DFT results

Task: estimate the HSE06 hybrid DFT result for LaCsTe2 (R-3m, No. 166).
Answer: calculated smallest direct gap 2.73 eV

Task: estimate the HSE06 hybrid DFT result for MgCa3Se4 (P4/mmm, No. 123).
Answer: calculated smallest direct gap 2.95 eV and calculated electronic band gap Eg with SOC included 2.80 eV

Task: estimate the HSE06 hybrid DFT result for PtCa2O4 (Cmmm, No. 65).
Answer: calculated smallest direct gap 3.48 eV, calculated electronic band gap Eg with SOC included 3.20 eV, crystallographic density Dx 5.60 g/cm3 and ΔE vs. competing phases -17 meV/atom

Q: What does HSE06 hybrid DFT give for BaW2O12As2 (P21/c, No. 14)?
A: The calculated smallest direct gap is 5.01 eV and the calculated electronic band gap Eg with SOC included is 4.97 eV.

Q: What does HSE06 hybrid DFT give for ordered In0.5Al0.5As (R3m, No. 160)?
A: The calculated smallest direct gap is 1.33 eV, the crystallographic density Dx is 4.74 g/cm3 and the ΔE vs. competing phases is 27 meV/atom.

Task: estimate the r2SCANh result for calcite lutetium orthoborate (R-3c, No. 167).
Answer: calculated smallest direct gap 7.13 eV, crystallographic density Dx 6.91 g/cm3 and ΔE vs. competing phases 17 meV/atom
In experiments on LuBO3 (phase not stated), the density is 6.9 g/cm³.

Task: estimate the HSE06 hybrid DFT result for ordered InAs0.5P0.5 (P-4m2, No. 115).
Answer: calculated smallest direct gap 0.82 eV

Task: estimate the HSE06 hybrid DFT result for Li4Ti3Sn2O12 (C2/c).
Answer: calculated smallest direct gap 4.48 eV, calculated electronic band gap Eg with SOC included 4.49 eV, crystallographic density Dx 4.30 g/cm3 and ΔE vs. competing phases 67 meV/atom

Q: What does HSE06 hybrid DFT give for Pb3MoO6 (C2/c)?
A: The calculated smallest direct gap is 3.15 eV.

Q: What does HSE06 hybrid DFT give for HfSr6O8 (Fm-3m, No. 225)?
A: The calculated smallest direct gap is 5.12 eV and the calculated electronic band gap Eg with SOC included is 5.08 eV.

Task: estimate the r2SCAN0 result for spinel zinc indate (Fd-3m, No. 227).
Answer: calculated smallest direct gap 4.19 eV, crystallographic density Dx 6.85 g/cm3 and ΔE vs. competing phases 31 meV/atom

Q: What does HSE06 hybrid DFT give for AgCd2GaS4 (Pmn21)?
A: The calculated smallest direct gap is 2.22 eV, the crystallographic density Dx is 4.65 g/cm3 and the ΔE vs. competing phases is -2 meV/atom.
When it is measured, the band gap is 2.28 eV (single crystal, 297 K, optical absorption edge) and the density is 4.7557 g/cm³ (orthorhombic, X-ray density).

Q: What does HSE06+D3 give for neodymium oxyselenide (P-3m1, No. 164) (remark: 4f levels left out)?
A: The calculated smallest direct gap is 3.70 eV and the calculated electronic band gap Eg with SOC included is 2.99 eV.

Q: What does HSE06 hybrid DFT give for ordered Cd0.8Zn0.2Se (I-4, No. 82)?
A: The calculated smallest direct gap is 1.66 eV.

Q: What does HSE06 hybrid DFT give for Cu2SnSe2S (Cmc21)?
A: The calculated smallest direct gap is 0.62 eV, the calculated electronic band gap Eg with SOC included is 0.59 eV, the crystallographic density Dx is 5.36 g/cm3 and the ΔE vs. competing phases is 19 meV/atom.

Q: What does HSE06 hybrid DFT give for GaTmO3 (P63cm, No. 185) (remark: 4f levels left out)?
A: The calculated smallest direct gap is 4.80 eV.

Q: What does HSE06 hybrid DFT give for Cd4RbP3 (R-3m, No. 166)?
A: The calculated smallest direct gap is 0.60 eV.

Q: What does HSE06 hybrid DFT give for Ra3Co(CN)3 (P63/m)?
A: The calculated smallest direct gap is 1.56 eV.

Task: estimate the r2SCAN meta-GGA result for BeCN2 (I-4m2, No. 119).
Answer: calculated smallest direct gap 4.59 eV

Task: estimate the HSE06 hybrid DFT result for BaGeTeO6 (P312).
Answer: calculated smallest direct gap 5.28 eV

Task: estimate the r2SCAN meta-GGA result for K4SnO4 (P-1).
Answer: calculated smallest direct gap 3.05 eV

Q: What does HSE06 hybrid DFT give for NbZrO4F (P2221, No. 17)?
A: The calculated smallest direct gap is 4.85 eV, the crystallographic density Dx is 4.78 g/cm3 and the ΔE vs. competing phases is 38 meV/atom.

Task: estimate the HSE06 hybrid DFT result for ordered Cd0.8Zn0.2Te (I-4, No. 82).
Answer: calculated smallest direct gap 1.63 eV
As measured, Cd0.8Zn0.2Te (alloy, F-43m) has an optical gap of 1.57 eV (300 K, transmission cut-on energy, optical transmission).

Task: estimate the HSE06 hybrid DFT result for AgP2 (P21/c).
Answer: calculated smallest direct gap 1.36 eV

Task: estimate the HSE06 hybrid DFT result for Zn2CdMg2Se5 (C2, No. 5).
Answer: calculated smallest direct gap 2.66 eV

Q: What does HSE06 hybrid DFT give for Sm2Si2O7 (P21/c) (remark: 4f levels left out)?
A: The calculated smallest direct gap is 6.50 eV.

Q: What does HSE06 hybrid DFT give for WY6O12 (R-3, No. 148)?
A: The calculated smallest direct gap is 4.60 eV.

Q: What does HSE06 hybrid DFT give for HfCa6O8 (Fm-3m, No. 225)?
A: The calculated smallest direct gap is 5.85 eV, the calculated electronic band gap Eg with SOC included is 5.80 eV, the crystallographic density Dx is 4.19 g/cm3 and the ΔE vs. competing phases is 3 meV/atom.

Q: What does HSE06+D3 give for Sb2SeS2 (Cm, No. 8) (no spin)?
A: The calculated smallest direct gap is 0.90 eV and the crystallographic density Dx is 5.31 g/cm3.
Measurements on Sb2SeS2 (alloy, Pnma) find a band gap of 1.42 eV (film, optical transmission).

Q: What does HSE06 hybrid DFT give for PdTl2F6 (Fm-3m, No. 225)?
A: The calculated smallest direct gap is 2.80 eV.

Task: estimate the HSE06 hybrid DFT result for Mg2GeO4 (Imma).
Answer: calculated smallest direct gap 4.90 eV
Experiment gives Mg2GeO4 (spinel, Fd-3m) an optical gap of 5.1 eV (film, spectroscopic ellipsometry).

Q: What does r2SCAN+U give for V4CaO9 (P4/n, No. 85)?
A: The calculated smallest direct gap is 2.33 eV.